Calculations on Ba2AlNbO6 (P4/mmm, #123) (under 7.5 GPa) with DFT (LDA) yield a calculated minimum direct band gap of 0.650 eV.

Calculations on LiBGeO4 (I-4) (+4.5% shear strain between [110] and [001]) with r2SCAN+rVV10 yield a calculated minimum direct band gap of 5.414 eV.

Calculations on NbFeSb half-Heusler (shear strain of +4.5% between the [001] and [110] directions) with DFT (r2SCAN) yield a calculated minimum direct band gap of 1.381 eV.

Calculations on Na2Ca3Te4 (P-43m, #215) with PBE0 yield a calculated minimum direct band gap of 4.535 eV.

With DFT (PBE), we obtain for HfPtS2Se2 (P3m1, #156) (uniaxially strained by +2% along [1-100], zero transverse strain) a calculated minimum direct band gap of 1.220 eV.

Calculations on CdSnO2 (P4mm, #99) with HSE06@PBE yield a calculated minimum direct band gap of 1.490 eV.

In experiments on CdTe (P63mc), the band gap is 1.47 eV (film, UV-Vis absorption). Calculations on wurtzite CdTe (optimized starting from the Cmc2_1 phase) with r2SCAN+D3(BJ) yield a calculated minimum direct band gap of 1.280 eV.

With PBE0+D3(BJ)-ATM, we obtain for Sc5AlN6 (C2/m) a calculated minimum direct band gap of 2.386 eV.

Calculations on GaAlS3 (Cm) with DFT (PBE) yield a calculated minimum direct band gap of 1.195 eV.

With hybrid DFT (HSE06), we obtain for HfZrSi2O8 (Pmmm, #47) a calculated minimum direct band gap of 3.606 eV.

With hybrid DFT (HSE06), we obtain for PbAs2Se2Te2 (R-3m) (on the lattice of PbAs2S2Te2) a calculated minimum direct band gap of 0.477 eV.

Calculations on In5Al3N8 (C2/m, #12) (+0.5% biaxial strain parallel to (010)) with HSE06@PBE yield a calculated minimum direct band gap of 2.240 eV.

Calculations on PbSnSTe (R3m, #160) with DFT (PBE) yield a calculated minimum direct band gap of 0.294 eV.

Calculations on BaSrZrSnO6 (F-43m, #216) (+1.2% biaxial strain parallel to (001)) with HSE06@PBE yield a calculated minimum direct band gap of 5.914 eV.

With HSE06@PBE, we obtain for Pb2BiTaO6 (Amm2) (-0.75% biaxial strain in the (001) plane) a calculated minimum direct band gap of 2.644 eV.

With r2SCAN+D3(BJ), we obtain for InGa3Te4 (P3m1, #156) (in the InGa3Se4 lattice) a calculated minimum direct band gap of 1.966 eV.

With DFT (PBE), we obtain for Na2LiTlF6 (Fm-3m, #225) a calculated minimum direct band gap of 3.274 eV.

Calculations on Mo2SSe3 (P-6m2, #187) with HSE06@PBE yield a calculated minimum direct band gap of 1.096 eV.

Experiment gives Ga2O3 (R-3c) a smallest direct gap of 5.32 eV (corundum). With DFT (r2SCAN), we obtain for corundum-type Ga2O3 a calculated minimum direct band gap of 3.639 eV.

Calculations on HfTi3O8 (P-4m2, #115) (shear strain of +6.75% between the [110] and [001] directions) with GFN1-xTB (tight binding) (remark: doubtful: the cells may differ in a second way, such as a distortion that only some of them made, so their differences needn't come from the stated change) yield a calculated minimum direct band gap of 2.048 eV.

With HSE06@PBE, we obtain for InGa4AlP6 (Cm) a calculated minimum direct band gap of 2.077 eV.

Calculations on a sheet of AgBP2S6 (+1.5% biaxial strain in its plane) with DFT (PBE) yield a calculated minimum direct band gap of 1.222 eV.

Calculations on TlLuS2 (R-3m, #166) with DFT (PBE) yield a calculated minimum direct band gap of 2.470 eV.

With HSEsol, we obtain for Cu2InAlO4 (P-3m1, #164) a calculated minimum direct band gap of 3.074 eV.